Calculated properties

LDA run on Sm₂YCdZn₄ (R3̄m, no. 166) finished: atomic volume = 20.4 Å3/atom
SevenNet-0 (machine-learned potential) run on rubidium-intercalated graphite (RbC₈), pressurized to 4 GPa finished: atomic volume = 12.7 Å3/atom
PET-OMat-S+D3(BJ) (machine-learned potential) run on Sb₄SeTe₅ (P1, no. 1), +2% (100) biaxial strain finished: atomic volume = 31.7 Å3/atom
PET-OMat-S (machine-learned potential) run on Cd2NF (R-3m), +1% uniaxial strain along [0001] finished: atomic volume = 15.3 Å3/atom
PET-OMat-S (machine-learned potential) run on CeCu₃GaAl (P2/m, no. 10), -1.2% (010) biaxial strain finished: atomic volume = 16.0 Å3/atom
PET-OMat-S (machine-learned potential) run on TiNb₂TaC₄ (P2/m, no. 10) finished: atomic volume = 11.1 Å3/atom
PET-OMat-S (machine-learned potential) run on LiVNCl (P6̄m2, no. 187) finished: atomic volume = 12.1 Å3/atom
LDA run on B2 RuNb (Pm3̄m, no. 221) finished: atomic volume = 15.2 Å3/atom; vs measured: volume = 16.14 Å³/atom (diffraction)
PBEsol run on Li₉P₂N (R3̄m, no. 166), -1.5% (101̄0) biaxial strain finished: atomic volume = 15.8 Å3/atom
WC run on AgTe₂Se (I4/mmm, no. 139) finished: atomic volume = 25.6 Å3/atom
PBEsol run on WMoO6 (P4cc), -1.6% biaxial strain in the (001) plane finished: atomic volume = 13.1 Å3/atom
AM05 run on Si₃Fe (Fm3̄m, no. 225) finished: atomic volume = 11.9 Å3/atom
CHGNet 0.3.0 (machine-learned potential) run on LaBiAl2O6 (I-42m), -1.5% biaxial strain in the (001) plane finished: atomic volume = 10.9 Å3/atom
SevenNet-0 (machine-learned potential) run on Bi2O2Te (I4/mmm) finished: atomic volume = 20.8 Å3/atom
PBEsol run on AlNO₄ (I4̄, no. 82) finished: atomic volume = 10.9 Å3/atom
PET-MAD-S 1.6+D3(BJ) (machine-learned potential) run on YAlN2 (R-3m) finished: atomic volume = 11.2 Å3/atom
GFN1-xTB (tight binding) run on Al₃PAs₂ (Cc, no. 9) finished: atomic volume = 21.5 Å3/atom
PBE run on NiAg (R3̄m, no. 166) finished: atomic volume = 14.4 Å3/atom
PET-OMAD-S (machine-learned potential) run on InAl₂ (I4/mmm, no. 139), pressurized to 8 GPa finished: atomic volume = 17.5 Å3/atom
LDA run on Na₂PtO₂ (Immm, no. 71), +2.4% (001) biaxial strain finished: atomic volume = 13.3 Å3/atom; vs measured: unstrained Na2PtO2 (Immm): volume = 13.71 Å³/atom (diffraction)
PBEsol run on Ca₂NI (R3̄m, no. 166), -2% [112̄0] uniaxial strain finished: atomic volume = 21.8 Å3/atom
PBEsol run on CdZnSi₂O₆ (R3, no. 146), -3% [11̄00] uniaxial strain finished: atomic volume = 9.7 Å3/atom
PBE+D4 run on GaS (gallium monosulfide) (R3̄m, no. 166) finished: atomic volume = 21.2 Å3/atom; vs measured: GaS (P63/mmc): volume = 21.57 Å³/atom (diffraction)
PBEsol run on HfSnO₄ (Pmmn, no. 59), pressurized to 8 GPa finished: atomic volume = 10.7 Å3/atom
PBEsol+D3(BJ) run on NaAs (P4/mmm) finished: atomic volume = 18.5 Å3/atom
SevenNet-0 (machine-learned potential) run on RbNaHI (P4mm, no. 99), -1% [001] uniaxial strain finished: atomic volume = 35.1 Å3/atom
PBE+U run on CsFe₃F₁₀ (Pma2, no. 28) finished: atomic volume = 14.0 Å3/atom
r2SCAN run on HfTiVN₃ (P3m1, no. 156), +1.6% (101̄0) biaxial strain finished: atomic volume = 10.2 Å3/atom
r2SCAN run on Pb₂HfTiO₆ (I4mm, no. 107), -2% (100) biaxial strain finished: atomic volume = 12.9 Å3/atom
PET-MAD-S 1.6 (machine-learned potential) run on LiBiPb₂O₆ (R3, no. 146), -0.5% (0001) biaxial strain finished: atomic volume = 13.9 Å3/atom
rigid-ion Morse (force field) run on ZnSiO3 (Imm2), -3% uniaxial strain along [010] finished: atomic volume = 9.0 Å3/atom; vs measured: unstrained ZnSiO3 (C2/c): volume = 11.05 Å³/atom (diffraction)
r2SCAN run on Sr₂ZrTiO₆ (Fm3̄m, no. 225), +1% (111) biaxial strain finished: atomic volume = 13.2 Å3/atom